Calculated properties

Crystal & Symmetry & System & expt. & Theory & Remark & Result \\
\hline
Sc3InGa2N6 & Amm2 & neutral Sc vacancy (site 1 of 3), 24-atom cell, from the pure elements & - & HSE & doubtful: it includes the strain energy of another functional's geometry & formation energy E$_f$ 10.82 eV \\
WCr$_4$ (1 1 0) surface & I4/m & 4.6 Å film & - & HSE & - & density of states within about 0.2 eV of the Fermi energy 0.744 states/eV per atom \\
BaCaZn$_2$Ge$_2$ & P$\bar{3}$m1 & neutral Vac$_{Zn}$, 24-atom cell & - & r²SCAN & - & density of states within about 0.4 eV of the Fermi energy 0.270 states/eV per atom \\
MgZn$_2$O$_3$ & Amm2 & - & MgZn2O3 (alloy, P63mc): band gap 3.99 eV (film, optical transmission) & HSE & - & calculated largest eigenvalue gap in the neighborhood of the Fermi level 2.900 eV; calculated E$_{LUMO}$ − E$_{HOMO}$ 2.900 eV \\
Ga4PSb3 & R3m & Sn substituting for Sb (site 2 of 3), 1 in 12 & - & r²SCAN & - & substitutional energy 0.76 eV \\
In$_3$GaTe$_4$ & Cm & - & - & B3LYP & - & calculated band-gap energy 1.14 eV \\
Pd$_2$SeS & P4$_2$ & - & - & PET-MAD-S 1.6 (machine-learned potential) & - & S-wave velocity of the polycrystalline material 1.947 km s⁻¹; Debye temperature (elastic) 247.2 K \\
CuBSSe (0 1 0) surface & Cc & 14.4 Å film & - & LDA & - & IP 5.39 eV \\
In2Si2O7 & C2/m & Ta substituting for In, 1 in 6 & - & HSE & - & calculated largest eigenvalue gap in the neighborhood of the Fermi level 3.288 eV; calculated E$_{LUMO}$ − E$_{HOMO}$ 1.559 eV \\
CrMoAg$_6$S$_8$ & Amm2 & - & - & SevenNet-0 (machine-learned potential) & - & volume per atom 23.1 A^3/atom \\
Sc$_3$Hf$_5$P$_8$ & R$\bar{3}$m & Cl$_{P}$ (next to 4 Hf and 2 Sc), 12.5% Cl & - & TPSS & - & density of states within about 0.4 eV of the Fermi energy 0.323 states/eV per atom \\
Ag$_2$Zn$_3$Ga$_2$ (0 0 1) surface & C2/m & 19.6 Å film & - & AM05 & - & vacuum work function 4.27 eV \\